{"compound": "Co3NiSe4S4", "space_group": "C2/m", "method": "PET-OMat-S (machine-learned potential)", "remark": "doubtful: it includes the strain energy of another functional's geometry", "formation energy from the elements [eV per atom]": -0.29}
{"compound": "Al2CF2", "space_group": "R-3m", "method": "vdW-DF-cx", "remark": "doubtful: it includes the strain energy of another functional's geometry", "formation energy from the elements [eV per atom]": -1.77}
{"compound": "MgLa2HfO6", "space_group": "R3", "method": "GGA-PBEsol", "formation energy from the elements [eV per atom]": -3.46}
{"compound": "Sc6GeC", "space_group": "P2/m", "method": "MACE-MPA-0 (machine-learned potential)", "formation energy from the elements [eV per atom]": -0.21}
{"compound": "LuSeO3F", "space_group": "P-1", "method": "SevenNet-l3i5+D3(BJ) (machine-learned potential)", "remark": "doubtful", "formation energy from the elements [eV per atom]": -2.48}
{"compound": "Ta3W2CN4", "space_group": "P3m1", "method": "HSE06 hybrid DFT", "formation energy from the elements [eV per atom]": -0.77}
{"compound": "TaRuCo2", "space_group": "I4/mmm", "method": "HSE06 hybrid DFT", "remark": "doubtful: it includes the strain energy of another functional's geometry", "formation energy from the elements [eV per atom]": 0.17}
{"compound": "SbAs3S4Te2", "space_group": "Cm", "method": "r2SCAN meta-GGA", "formation energy from the elements [eV per atom]": -0.03}
{"compound": "γ-MoNi3", "method": "OFR2", "remark": "doubtful: it includes the strain energy of another functional's geometry", "formation energy from the elements [eV per atom]": -0.10}
{"compound": "PdPbS", "space_group": "Pca21", "method": "WC", "remark": "doubtful: it includes the strain energy of another functional's geometry", "formation energy from the elements [eV per atom]": -0.38}
{"compound": "MgCd2HgS4", "space_group": "P3m1", "method": "HSE06 hybrid DFT", "formation energy from the elements [eV per atom]": -0.81}
{"compound": "SrPbSCl2", "space_group": "P2/m", "method": "rev-vdW-DF2", "formation energy from the elements [eV per atom]": -1.80}
{"compound": "NdScOS2", "space_group": "P4/nmm", "method": "MACE-MPA-0 (machine-learned potential)", "formation energy from the elements [eV per atom]": -2.46}
{"compound": "NbOF2", "space_group": "P4/mmm", "method": "RPA@r²SCAN", "formation energy from the elements [eV per atom]": -2.77}
{"compound": "YGa2", "space_group": "I4_1/amd", "method": "r²SCAN+SOC", "formation energy from the elements [eV per atom]": -0.77, "measured": "YGa2 (P6/mmm): formation enthalpy -204.3 kJ/mol, or -0.7058 eV/atom (powder, high-temperature direct synthesis calorimetry)"}
{"compound": "Fe3Ni4", "space_group": "R3", "method": "GGA-PBEsol", "formation energy from the elements [eV per atom]": 0.00}